Calculated properties

According to HISS, Sr2ZnTeO6 (C2/m) has a calculated widest DOS gap near the Fermi level E_F of 4.847 eV and a calculated ε(lowest unoccupied) − ε(highest occupied) of 4.847 eV. Experiment gives it a band gap of 4.14 eV (powder, 298 K, diffuse reflectance). According to HSE06, the As_{Zn} defect in lithium niobate-type zinc metagermanate (1-in-8 replacement) has a calculated widest DOS gap near the Fermi level E_F of 2.069 eV and a calculated ε(lowest unoccupied) − ε(highest occupied) of 0.000 eV. According to HSE06, the Ge_{Al} defect (site 1 of 3) in ordered Ga0.25Al0.75Sb (Cc) (1-in-12 replacement) has a calculated widest DOS gap near the Fermi level E_F of 0.749 eV and a calculated ε(lowest unoccupied) − ε(highest occupied) of 0.000 eV. According to TASK, the Nb_{W} defect in ordered W0.5Mo0.5Se2 (P-6m2) (1-in-4 replacement) (remark: doubtful) has a calculated widest DOS gap near the Fermi level E_F of 0.641 eV. Experimentally, W0.5Mo0.5Se2 (monolayer, P63/mmc) has an optical gap of 1.57 eV (monolayer, 300 K, photoluminescence). According to r2SCAN+D3(BJ)-ATM, the Y_{Lu} defect in scheelite-type lutetium orthovanadate (1-in-4 replacement) has a calculated widest DOS gap near the Fermi level E_F of 2.995 eV and a calculated ε(lowest unoccupied) − ε(highest occupied) of 2.995 eV. Experiment gives undoped LuVO4 (I41/amd) a band gap of 3.8 eV (single crystal). According to HSE06, Cd6S4SeTe (P1) has a calculated widest DOS gap near the Fermi level E_F of 1.216 eV and a calculated ε(lowest unoccupied) − ε(highest occupied) of 1.216 eV. At the mTASK level, a sheet of W2Mo3S2Se8 shows a calculated widest DOS gap near the Fermi level E_F of 1.659 eV and a calculated ε(lowest unoccupied) − ε(highest occupied) of 1.659 eV. At the optB86b-vdW level, Re substituting for Si in beta-cristobalite SiO2 (I-42d) (1 in 16) shows a calculated widest DOS gap near the Fermi level E_F of 3.134 eV and a calculated ε(lowest unoccupied) − ε(highest occupied) of 0.904 eV. Experiment gives undoped SiO2 (phase not stated) a band gap of 9.0 eV (300 K).